First-principles data

At the r2SCAN level, HfCu3NaS4 (P-43m) shows a calculated band gap of 1.91 eV.
According to r2SCAN, FeCa2P2 (Ibam) has a net magnetic moment of 0.00 μB/atom.
At the r2SCAN level, GdO2H2Cl (P21/m) shows a volume of 12.1 Å³/atom. Experiment gives it a volume of 12.16 Å³/atom (293 K, diffraction).
At the r2SCAN level, Ni3Li2F12 (P2) shows a formation energy of -2.17 eV/atom.
At the HSE06+D3 level, BiF3 (R-3) shows a volume of 15.5 Å³/atom. Measurements on BiF3 (Fm-3m) find a volume of 12.09 Å³/atom (295 K, diffraction).
According to the learned potential PET-MAD, at its own relaxed structure and not DFT's, TcMoTi2 (Fm-3m) has a volume in a learned potential, at its own relaxed structure of 15.37 Å³ per atom, a formation energy in a learned potential, at its own relaxed structures of -0.278 eV per atom and an energy above rivals in a learned potential, at its own relaxed structures of 109 meV per atom.
At the r²SCAN+rVV10 level, Ba4NI3Cl2 (P1) shows a calculated least direct gap of 2.24 eV.
At the HSE06 level, In4SbAs3 (P-43m) shows a calculated least direct gap of 0.14 eV.
At the r2SCAN level, AlSc (P4/mmm) shows a formation energy of -0.47 eV/atom.
According to PBEsol, ZrH3 (Pm-3n) has a formation energy of -0.47 eV/atom.
According to r²SCAN+rVV10, Be6Li2K3F17 (R3) (orbitals: Be F K Li) has a calculated band gap of a free layer of 8.03 eV.
At the PBE level, CrCuRb2Cl6 (Fm-3m) shows a net magnetic moment of 0.00 μB/atom.
At the PBE0 level, Lu2TeO6 (P212121) shows a band gap by PBE0 of 5.90 eV.
At the r2SCAN level, PdCdRb2F6 (Fm-3m) shows a density of 5.02 g/cm³, an energy above competing phases of 20 meV/atom and a cohesive energy of 3.60 eV/atom.
According to r2SCAN, Ni3Sr2Te2O12 (R3) (remark: the magnetic order is undecided) has a net magnetic moment of 0.00 μB/atom.
At the r2SCAN level, TiPdGe (Pnma) shows a shear modulus of 75.7 GPa and a Young's modulus of 197 GPa.